Calculated properties

crystal  space group  system  experiment  functional  remark  result
CuScF4  R-3m, No. 166  -  -  DFT (PBEsol)  -  calculated VBM–CBM gap 0.67 eV
GaAl2PAs2  P3m1, No. 156  biaxial ε∥ = -1%, (0001) plane  -  DFT (PBEsol)  -  strain along the (0001) plane normal 0.526 %
LaRuSi  P4/nmm, No. 129  -4.5% biaxial strain in (001), no Poisson relaxation  -  SevenNet-0 (machine-learned potential)  -  lowest zone-center optical phonon frequency (negative if imaginary) 60.09 1/cm
tin diselenide  Fd-3m, No. 227  -  SnSe2 (P-3m1): formation enthalpy = -125 kJ/mol (298 K)  DFT-LDA  -  enthalpy of formation -0.32 eV per atom
Sb2Se2Te  R-3m  +2% biaxial strain in the (0001) plane  -  PET-MAD-S 1.6+D3(BJ) (machine-learned potential)  -  lowest zone-center optical phonon frequency (negative if imaginary) 57.94 1/cm
TiAl3O6  R3, No. 146  -  -  DFT-LDA  -  magnetic moment 0.10 μ_B/atom
Bi3AsO7  P-1, No. 2  -  -  DFT (PBE)  -  maximum distance from As to its first-shell neighbors 1.993 Å
silica  C222_1, No. 20  biaxial ε∥ = -4.5%, (100) plane  -  Vashishta (force field)  -  ΔE vs. the undeformed cell 13.75 meV atom⁻¹; mean in-plane stress (negative in compression) -3.645 GPa
KLiCoO2  C2/m, No. 12  -  -  PBE+U  -  enthalpy of formation -1.63 eV per atom
Ni2PAs  C2/m, No. 12  -  -  DFT (PBEsol)  -  enthalpy of formation -0.42 eV per atom
InGa3Al3Sb7  Cm, No. 8  -  -  PET-OMAD-S (machine-learned potential)  -  shear modulus (VRH average) 25.96 GPa; polycrystalline Young's modulus (Hill) 65.99 GPa; Hill-averaged Poisson ratio 0.271; theoretical Vickers hardness (Hv, empirical model) 3.920 GPa; longitudinal sound velocity vl (polycrystalline) 4.050 km s⁻¹; transverse sound velocity vt of the polycrystalline aggregate 2.270 km s⁻¹
rock-salt zirconium nitride  Fm-3m, No. 225  -  formation enthalpy = -364.9 kJ/mol (NaCl type, 298 K)  DFT (PBEsol)  -  enthalpy of formation -1.97 eV per atom
B1 aluminum antimonide  -  -  AlSb (F-43m): volume = 28.86 Å³/atom (diffraction)  DFT (r2SCAN)  -  average volume per atom 23.5 Å3/atom
Co2Cu  P-3m1, No. 164  +3% biaxial strain in (0001), no Poisson relaxation  -  PET-OMat-S (machine-learned potential)  -  ΔE vs. the undeformed cell 25.08 meV atom⁻¹; mean in-plane stress (negative in compression) 11.11 GPa
rock-salt aluminum nitride  -  -  AlN (F-43m): smallest direct gap = 5.93 eV (film, spectroscopic ellipsometry)  hybrid DFT (HSE06)  -  calculated smallest direct gap 6.824 eV
carbon dioxide  P3_221, No. 154  external pressure of 9 GPa  CO2 (Pa-3) at ambient pressure: volume = 14.82 Å³/atom (150 K, diffraction)  PET-OMAD-S+D3(BJ) (machine-learned potential)  -  average volume per atom 6.8 Å3/atom
Hf2VC3  P2_1/m, No. 11  -  -  DFT (PBE)  -  calculated VBM–CBM gap 0.00 eV
SnMgO2  -  2D sheet  -  GLLB-SC  -  hole conductivity effective mass (directional harmonic mean) 1.371 m_0
K2CdZnBi2  P-6m2, No. 187  -  -  WC  without LO-TO splitting  highest Γ-point phonon frequency 167 1/cm
PtNiSi2  Pmn2_1, No. 31  +0.75% [010] uniaxial strain  -  DFT (PBE)  -  average volume per atom 13.9 Å3/atom
Zr3Ta3Ga4  Amm2, No. 38  biaxial ε∥ = -1.6%, (001) plane  -  PET-OMat-S (machine-learned potential)  -  ΔE vs. the undeformed cell 8.310 meV atom⁻¹; mean in-plane stress (negative in compression) -4.654 GPa
epsilon-Cu3Sn  Pmmn, No. 59  biaxial ε∥ = -0.75%, (001) plane  unstrained Cu3Sn (Pmmn): volume = 14.05 Å³/atom (diffraction)  DFT-LDA  -  average volume per atom 13.4 Å3/atom
silver ferrite  Cmcm, No. 63  +2% [100] uniaxial strain  unstrained AgFeO2 (delafossite, R-3m): density = 6.39 g/cm³ (single crystal, Berman balance in toluene)  DFT (PBE)  -  lattice constant a 3.080 Å; length of lattice vector b 5.349 Å; c 12.43 Å; ρ_calc 6.348 g/cm³; average nearest-neighbor distance 2.055 Å; shortest O nearest-neighbour distance 2.040 Å
ScTi2BiO6  R3, No. 146  -  -  DFT (PBEsol)  -  calculated VBM–CBM gap 0.00 eV
Mo8N5  Cmmm, No. 65  -  -  DFT (PBE)  -  D(E) averaged from about 0.4 eV below to about 0.4 eV above EF 0.490 states/eV per atom
ferroelectric orthorhombic zirconia  -  biaxial ε∥ = +1%, (100) plane  ZrO2 (Pca21): a = 5.26, b = 5.068, c = 5.077 Å (diffraction, on the paper's own axes); unstrained ZrO2 (phase not stated): density = 5.75 g/cm³ (ceramic, listed as bulk density)  DFT (PBEsol)  -  lattice constant a 5.221 Å; length of lattice vector b 5.105 Å; c 5.124 Å; ρ_calc 5.993 g/cm³; average nearest-neighbor distance 2.078 Å; shortest O nearest-neighbour distance 2.048 Å
TiSiN2O  Cc, No. 9  -  -  DFT (PBE)  -  average volume per atom 14.4 Å3/atom
La2YScO6  Amm2, No. 38  external pressure of 10 GPa  -  DFT-LDA  doubtful  hole conductivity effective mass (directional harmonic mean) 1.176 m_0
4H-Si  P63/mmc  -  Si (diamond, Fd-3m): hole mass = 0.52 m_e (300 K)  GFN1-xTB (tight binding)  -  hole conductivity effective mass (directional harmonic mean) 0.409 m_0
Ni6BPb2  P-62m, No. 189  -  -  DFT (PBE)  -  DOS(EF) 0.545 states/eV per atom
magnesium germanium nitride  P-6m2, No. 187  -  -  DFT (PBE)  -  average volume per atom 11.3 Å3/atom
AgAu2N  P4/mmm, No. 123  biaxial ε∥ = -0.5%, (001) plane  -  PET-OMat-S (machine-learned potential)  without LO-TO splitting  highest Γ-point phonon frequency 489 1/cm